First-principles data

Within rSCAN, ZrNbSn4S6Se6 (space group P3m1) is found to have a computed bandgap of 0.00 eV.
A 2D slab of Br1 P1 Pt1 (space group P3m1) (1 ML) was studied in rSCAN, where its computed bandgap equals 1.57 eV.
Within DFT-PBEsol, the (010) surface of Pt6STe5 (space group Cm) (17.5 Å film) is found to have a computed bandgap of 0.00 eV.
Se (space group P3₁21) was studied in DFT (LDA), where its computed bandgap equals 0.19 eV. As measured, Se (P3121) has a band gap of 1.8 eV (0 K).
Within DFT-PBE, the (11-20) surface of Ga4P2AsSb (space group R3m) (10.2 Å film) is found to have a computed bandgap of 0.70 eV.
Pb6 S3 Se5 Sn2 (space group Pm) was studied in DFT (r2SCAN), where its computed bandgap equals 0.17 eV.
A (010) slab of O3 Pb1 S1 (space group P2₁/m) (slab thickness = 8.0 Å) was studied in HSE06@PBE, where its computed bandgap equals 3.65 eV.
Within HSE06+D3(BJ), Ge1 O8 Si3 (space group P4̄m2) is found to have a computed bandgap of 6.55 eV.
The (010) surface of FeTi2P2Cl2 (space group Cm) (8.2 Å film) was studied in DFT-PBE (remark: doubtful: the gap is so narrow that the bands may be crossed or inverted), where its computed bandgap equals 0.04 eV.
Within DFT-PBEsol, a (112̄0) slab of Al1 As2 In2 Sb1 (space group P3m1) (slab thickness = 4.3 Å) is found to have a computed bandgap of 1.50 eV.
A (112̄0) slab of CuPt-ordered Ga₂PAs (slab thickness = 6.0 Å) was studied in HSE06@PBE, where its computed bandgap equals 0.99 eV. In experiments on bulk Ga2PAs (alloy, F-43m), the band gap is 2.0 eV (300 K).
Nb2 O10 Ta1 V1 (space group Pm) was studied in DFT-PBE, where its computed bandgap equals 1.63 eV.